Calculated properties

Experimentally, SiO2 (P42/mnm) has a volume of 7.75 Å³/atom (diffraction). Within DFT (PBEsol), stishovite (SiO2) (P42/mnm) is found to have a volume of 7.9 Å^3/atom.
O8Si3Zr (P2/m) was studied in DFT (PBE), where its calculated E_gap equals 1.09 eV.
Fe3Ni2 (Fmmm) was studied in DFT (PBEsol), where its volume equals 10.8 Å^3/atom.
Within r2SCAN meta-GGA, MnO12Ru2Sr6 (C2/m) is found to have a magnetization M of 0.43 μB/atom.
Within DFT-LDA, Sn6SSe5 (Amm2) (remark: doubtful: it includes the strain energy of another functional's geometry) is found to have a formation energy of -0.38 eV atom⁻¹.
HfO8SiTiZr (I-4m2) ((110) in-plane biaxial strain of +1%) was studied in GW (G₀W₀@PBE), where its calculated smallest direct gap equals 5.761 eV.
Al4As4GaSb (R3m) ((0001) in-plane biaxial strain of -1.6%) was studied in DFT (PBE), where its volume equals 24.3 Å^3/atom.
CCrNTi (Cm) ([010] axis strained uniaxially by +1.2%) was studied in DFT (PBE), where its maximum first-shell bond length around carbon equals 2.139 angstrom and its average strain perpendicular to the loading direction equals -0.264 %.